Computed values

Li3Ni4F18 [R3] by DFT-HSE06 -> Eg (HSE06) 0.00 eV
hexagonal lanthana, spin-restricted by DFT-PBE -> V/N 16.6 Å3/atom [observed: La2O3 (Ia-3): volume 18.62 Å³/atom (diffraction)]
Rh2CuSi [Fm-3m], compare: mixture by RPBE against the same mixture -> energy above the competing-phase mixture (RPBE) 15 meV per atom
Cs3GaH6 [Fm-3m] by a learned potential, on a structure that the potential relaxed and DFT didn't -> mean atomic volume of the structure optimised with a machine-learned potential and not with DFT 18.70 Å3/atom, MLIP formation energy (MLIP-relaxed structure, no DFT relaxation) -0.157 eV atom⁻¹, energy relative to competing phases from a machine-learning potential, on a geometry optimized with the potential but not with DFT 86 meV per atom
K3Na3Lu8O15 [P3m1] by r2SCANh -> V/N 14.1 Å3/atom
NaLaReH7 [P-42_1m] by DFT-PBEsol -> density 5.28 g/cm³
monazite-type strontium selenate by G0W0 from r2SCAN -> computed difference between the direct and fundamental G0W0 band gaps without excitonic effects 0.03 eV
Tm2YbCO2 [P-3m1] by DFT-r2SCAN -> V/N 14.1 Å3/atom